Simulation summary

With PBE, we obtain for Ru3HgC in Pm-3m a density of 12.38 g/cm³, a mean distance to the nearest neighbour of 2.223 Å, a lattice constant a of 4.105 Å and a mean distance from the Ru site to its 2 nearest neighbours of 2.053 Å.
With PBEsol, we obtain for TiTaO4 in P-4m2 a density of 8.065 g/cm³, a mean distance to the nearest neighbour of 1.972 Å, a lattice constant a of 3.455 Å, a lattice constant c of 5.052 Å and a mean distance from the Ti site to its 4 nearest neighbours of 1.983 Å.
With PBE+D3(BJ), we obtain for Sn2S3Se in Cm (P3m1 order) a density of 4.929 g/cm³ and a mean distance to the nearest neighbour of 2.609 Å.
With PBEsol, we obtain for lithium iridium molybdenum oxide (Li2IrMoO6) in R3 a density of 6.649 g/cm³, a mean distance to the nearest neighbour of 1.934 Å, a lattice constant a of 5.068 Å, a lattice constant c of 13.41 Å and a mean distance from the Mo site to its 6 nearest neighbours of 1.919 Å.
With PBEsol, we obtain for titanium niobium oxide (TiNbO4) in P21 a density of 5.606 g/cm³, a mean distance to the nearest neighbour of 1.993 Å, a lattice constant a of 4.912 Å, a lattice constant b of 4.926 Å, a lattice constant c of 5.130 Å and a β of the conventional cell of 102.2 °.
Calculations on AgScS2 in R3m with PBE yield a density of 4.264 g/cm³, a mean distance to the nearest neighbour of 2.519 Å, a lattice constant a of 3.766 Å, a lattice constant c of 20.63 Å and a mean distance from the Sc site to its 6 nearest neighbours of 2.604 Å.
With LDA, we obtain for tantalum vanadium oxide (TaVO5) in Pm a density of 6.219 g/cm³, a mean distance to the nearest neighbour of 1.819 Å, a lattice constant a of 3.736 Å, a lattice constant b of 3.602 Å, a lattice constant c of 6.251 Å and a β of the conventional cell of 98.11 °.
With r2SCAN, we obtain for C3 Si2 Zr1 in I-4m2 a density of 4.143 g/cm³, a mean distance to the nearest neighbour of 1.958 Å, a lattice constant a of 3.233 Å, a lattice constant c of 14.07 Å and a mean distance from the Zr site to its 4 nearest neighbours of 2.153 Å.
Calculations on copper manganese oxide (CuMn4O8) in R-3m with PBEsol yield a density of 4.989 g/cm³, a mean distance to the nearest neighbour of 1.927 Å, a lattice constant a of 5.666 Å, a lattice constant c of 14.77 Å and a mean distance from the Cu site to its 6 nearest neighbours of 2.159 Å.
With r2SCAN, we obtain for Ge2 Nb1 Si2 Ti3 in Pmm2 a density of 5.780 g/cm³, a mean distance to the nearest neighbour of 2.688 Å, a lattice constant a of 2.938 Å, a lattice constant b of 8.431 Å, a lattice constant c of 5.080 Å and a mean distance from the Nb site to its 12 nearest neighbours of 2.829 Å.
With PBE, we obtain for germanium diselenide (GeSe2) in P42/mnm a density of 5.224 g/cm³, a mean distance to the nearest neighbour of 2.561 Å, a lattice constant a of 6.202 Å, a lattice constant c of 3.810 Å and a mean distance from the Se site to its 3 nearest neighbours of 2.599 Å. In experiments on GeSe2 (layered, α-GeS2 type, P21/c), the density is 4.39 g/cm³.
Calculations on barium zirconium titanium oxide (Ba2ZrTiO6) in Fm-3m (+1% biaxial strain in the (001) plane) with PBEsol yield a density of 6.186 g/cm³, a mean distance to the nearest neighbour of 2.173 Å, a shortest distance from Zr to its first shell of neighbours of 2.086 Å, a longest distance from Zr to its first shell of neighbours of 2.113 Å and a strain normal to the (001) plane of -0.592 %.
With r2SCAN+D3(BJ), we obtain for S2 Se2 Ti1 W1 in P3m1 a density of 6.337 g/cm³, a mean distance to the nearest neighbour of 2.467 Å, a lattice constant a of 3.305 Å, a lattice constant c of 25.14 Å and a mean distance from the Ti site to its 6 nearest neighbours of 2.496 Å.
Calculations on lithium tantalum niobium oxide (Li2TaNbO6) in R3 (R3 order with 23% unlike pairs) with PBEsol yield a density of 5.475 g/cm³, a mean distance to the nearest neighbour of 1.868 Å, a lattice constant a of 5.232 Å and a lattice constant c of 29.45 Å.
Calculations on CuSbCl2I2 in P3m1 (at 3 GPa) with PBE+D3(BJ) yield a density of 5.558 g/cm³, a mean distance to the nearest neighbour of 2.757 Å and a mean distance from the Cu site to its 3 nearest neighbours of 2.672 Å.
With PBE+D3(BJ), we obtain for Na2VF6 in P-3m1 a density of 3.175 g/cm³, a mean distance to the nearest neighbour of 1.989 Å, a lattice constant a of 5.370 Å, a lattice constant c of 4.416 Å and a mean distance from the Na site to its 3 nearest neighbours of 2.446 Å.
With PBE, we obtain for Hg1 O6 Pb2 Te1 in Fm-3m a density of 9.276 g/cm³, a mean distance to the nearest neighbour of 2.180 Å, a lattice constant a of 8.437 Å and a mean distance from the Hg site to its 6 nearest neighbours of 2.283 Å.
Calculations on lithium cobalt nickel oxide (Li2CoNiO4) in I-4m2 with PBEsol yield a density of 5.092 g/cm³, a mean distance to the nearest neighbour of 1.904 Å, a lattice constant a of 3.904 Å, a lattice constant c of 8.367 Å and a shortest distance from Ni to another atom of 1.882 Å.
Calculations on hafnium tungsten oxide (Hf3WO8) in Pmmm with PBEsol yield a density of 11.31 g/cm³, a mean distance to the nearest neighbour of 2.149 Å, a lattice constant a of 3.538 Å, a lattice constant b of 4.960 Å, a lattice constant c of 7.088 Å and a mean distance from the W site to its 8 nearest neighbours of 2.135 Å.
Calculations on Cd3AsBi in Cmme with PBE yield a density of 6.907 g/cm³, a mean distance to the nearest neighbour of 2.830 Å, a lattice constant a of 8.267 Å, a lattice constant b of 10.33 Å, a lattice constant c of 6.997 Å and a mean distance from the Bi site to its 6 nearest neighbours of 3.119 Å.
Calculations on tungsten platinum silicide (WPtSi) in Cmcm with LDA yield a density of 15.56 g/cm³, a mean distance to the nearest neighbour of 2.552 Å, a lattice constant a of 4.293 Å, a lattice constant b of 8.807 Å, a lattice constant c of 4.597 Å and a mean distance from the Pt site to its 10 nearest neighbours of 2.710 Å.
Calculations on zinc cadmium tantalum oxide (ZnCdTa2O7) in Imma with PBEsol yield a density of 7.991 g/cm³, a mean distance to the nearest neighbour of 2.018 Å, a lattice constant a of 7.187 Å, a lattice constant b of 7.316 Å, a lattice constant c of 10.30 Å and a mean distance from the Ta site to its 6 nearest neighbours of 1.958 Å.
Calculations on AlB4N4P in Cm (at 5 GPa) with rev-vdW-DF2 yield a density of 2.762 g/cm³, a mean distance to the nearest neighbour of 1.519 Å, a shortest distance from N to its first shell of neighbours of 1.371 Å, a longest distance from N to its first shell of neighbours of 1.580 Å and a change in volume of -16.02 %.
Calculations on YCu2Lu in Fm-3m with PBEsol yield a density of 8.396 g/cm³, a mean distance to the nearest neighbour of 2.928 Å, a lattice constant a of 6.763 Å and a mean distance from the Lu site to its 8 nearest neighbours of 2.928 Å.
Calculations on B2 In1 N3 in P3m1 with rev-vdW-DF2 yield a density of 4.589 g/cm³, a mean distance to the nearest neighbour of 1.778 Å, a lattice constant a of 2.648 Å, a lattice constant c of 21.27 Å and a mean distance from the In site to its first shell of neighbours of 2.288 Å.
Calculations on WCo2Al in P4/mmm with PBE yield a density of 11.07 g/cm³, a mean distance to the nearest neighbour of 2.503 Å, a lattice constant a of 2.731 Å, a lattice constant c of 6.613 Å and a mean distance from the W site to its 12 nearest neighbours of 2.661 Å.
With r2SCAN, we obtain for fluorite-type LaH2 in Fm-3m a density of 5.145 g/cm³, a mean distance to the nearest neighbour of 2.454 Å, a lattice constant a of 5.666 Å and a mean distance from the La site to its 8 nearest neighbours of 2.454 Å. Experimentally, LaH2 (Fm-3m) has a density of 5.14 g/cm³ (fcc) and a = 5.669 Å (X-ray powder camera).
With PBEsol, we obtain for scandium manganese carbide (ScMnC2) in R-3m a density of 5.217 g/cm³, a mean distance to the nearest neighbour of 2.097 Å, a lattice constant a of 3.041 Å, a lattice constant c of 14.78 Å and a mean distance from the Mn site to its 6 nearest neighbours of 2.045 Å.
With PBE+D3(BJ), we obtain for tin platinum telluride (SnPtTe4) in C2/m a density of 8.378 g/cm³, a mean distance to the nearest neighbour of 2.772 Å, a lattice constant a of 12.97 Å, a lattice constant b of 4.145 Å, a lattice constant c of 7.228 Å and a β of the conventional cell of 122.8 °.
Calculations on Br2 Cs1 I1 Sn1 in Amm2 with r2SCAN yield a density of 4.230 g/cm³, a mean distance to the nearest neighbour of 3.175 Å, a lattice constant a of 6.218 Å, a lattice constant b of 8.245 Å, a lattice constant c of 8.245 Å and a mean distance from the Sn site to its 2 nearest neighbours of 2.882 Å.
Calculations on MgSn2ZnO4 in P4mm with rev-vdW-DF2 yield a density of 4.606 g/cm³, a mean distance to the nearest neighbour of 2.064 Å, a lattice constant a of 3.875 Å, a lattice constant c of 9.389 Å and a mean distance from the Mg site to its 4 nearest neighbours of 1.997 Å.
With PBEsol, we obtain for Li2HgPb in P63/mmc a density of 7.660 g/cm³, a mean distance to the nearest neighbour of 2.873 Å, a lattice constant a of 4.900 Å, a lattice constant c of 8.791 Å and a mean distance from the Hg site to its 9 nearest neighbours of 3.071 Å.